## CdZnO₂ (cadmium zinc oxide) (R3m)
AM05 results
volume per atom: 14 Å3/atom

## LiAgSe (lithium silver selenide) (P4/nmm), -1% equibiaxial strain in (001)
MACE-MPA-0 (machine-learned potential) results
volume per atom: 18 Å3/atom

## copper silver sulfide (Pnma), [010] axis strained uniaxially by +1%
DFT (PBE) results
volume per atom: 19 Å3/atom
expt.: unstrained AgCuS (Pmc21): volume = 17.58 Å³/atom (13 K, diffraction)

## rutile germanium oxide (P4₂/mnm)
PBEsol+D3(BJ) results
volume per atom: 9 Å3/atom
expt.: volume = 9.26 Å³/atom (diffraction)

## Ti₂ZrCN₂ (I4/mmm)
r2SCAN meta-GGA results
volume per atom: 11 Å3/atom

## theta-aluminium oxide
PET-OMAD-S (machine-learned potential) results
volume per atom: 9 Å3/atom
expt.: volume = 9.37 Å³/atom (diffraction)

## MoAg (Cmmm), +2.4% uniaxial strain along [100]
DFT (PBE) results
volume per atom: 17 Å3/atom

## RuNiSi (F-43m)
r2SCAN meta-GGA results
volume per atom: 14 Å3/atom

## InGa₂P₃ (indium gallium phosphide) (P3m1)
DFT (PBEsol) results
volume per atom: 22 Å3/atom

## Sr₂PbSnO₆ (strontium lead tin oxide) (P4/mmm)
SevenNet-0 (machine-learned potential) results
volume per atom: 15 Å3/atom

## Ba₇CaZr₈O₂₄ (barium calcium zirconium oxide) (Pm3̄m)
rigid-ion Morse (force field) results
volume per atom: 15 Å3/atom

## MnFe₂Ni₂ intermetallic (P4/mmm), [001] axis strained uniaxially by -2.25%
DFT (PBE) results
remark: doubtful
volume per atom: 11 Å3/atom